First-principles data

Q: What does DFT-r2SCAN give for AuPb (space group P6_3/mmc)?
A: The density is 13.12 g/cm³, the energy above competing phases is -25 meV/atom and the states at Fermi level is 0.34 per eV per atom.

Task: estimate the DFT-r2SCAN result for ordered ZnSn0.5Ge0.5N2 (space group Pmn2_1).
Answer: electronic permittivity by r2SCAN 6.22

Task: estimate the r2SCAN+rVV10 result for Pb15CoS48 (space group Cm).
Answer: density 4.75 g/cm³, energy above competing phases 100 meV/atom and cohesive energy 3.35 eV/atom

Q: What does a calculation of effective masses (r2SCAN on HSE06's structure, without spin-orbit coupling) give for Mg2AlSbN4 (space group Pmn2_1)?
A: The distance from the electrons' edge to the other spin's is 0.00 eV, the electrons' distance to the next band at their edge is 1.83 eV, the holes' least distance to the next band, among the states near their edge is 0.01 eV, the hole mass in the lightest direction is 0.66 mₑ, the hole mass in the heaviest direction is 39.04 mₑ and the distance from the holes' edge to the other spin's is 0.00 eV.

Task: estimate the DFT-r2SCAN result for interstitial H in ZnHfN2 (space group P3m1).
Answer: volume that one added H atom takes up 4.0 Å³ and change of the cell's net moment with one H atom added 0.00 μB

Q: What does r2SCAN+rVV10 give for a neutral missing Te atom in Pb3SnTe4 (space group R-3m) (in the tellurium-rich limit)?
A: The defect formation energy is 2.47 eV.

Q: What does DFT-r2SCAN give for MgAgAs-type YAuPb?
A: The net moment is 0.00 μB per atom.

Task: estimate the DFT-r2SCAN result for CoTe7Se8O32 (space group P1).
Answer: density 4.64 g/cm³, energy above competing phases 36 meV/atom and cohesive energy 3.62 eV/atom

Task: estimate the DFT-r2SCAN result for the (10-1) face of Ti6C5 (space group C2/m).
Answer: work function 3.93 eV

Task: estimate the DFT-r2SCAN result for the (111) face of tricobalt boride (space group Pnma).
Answer: surface energy 2.67 J/m²

Q: What does DFT-r2SCAN give for LaFeGeH (space group P4/nmm)?
A: The density is 6.52 g/cm³, the energy above competing phases is 59 meV/atom, the cohesive energy is 4.31 eV/atom and the states at Fermi level is 0.08 per eV per atom.

Task: estimate the DFT-r2SCAN result for the (010) face of Zr3SiN (space group Cmcm) (slab: large).
Answer: adsorption energy of H by r2SCAN -1.14 eV

Q: What does BEEF-vdW, on RPBE's structures give for the (010) surface of TiW (space group Cmmm) (slab: large)?
A: The adsorption energy of N by BEEF-vdW is -2.69 eV, the adsorption energy of O by BEEF-vdW is -2.57 eV and the adsorption energy of N less that of O by BEEF-vdW is -0.13 eV.

Q: What does DFT-r2SCAN give for the (110) surface of ScNiC2 (space group P4/nmm) (no spin)?
A: The work function is 3.63 eV.

Q: What does DFT-HSE06 give for ThTi2O6 (space group C2/c)?
A: The calculated least direct gap is 5.06 eV and the calculated band gap with spin-orbit coupling is 4.87 eV.

Task: estimate the r2SCAN+rVV10 result for TaRhSi (space group Pnma).
Answer: volume 14.4 Å³ per atom
Experiment gives it a volume of 14.51 Å³/atom (diffraction).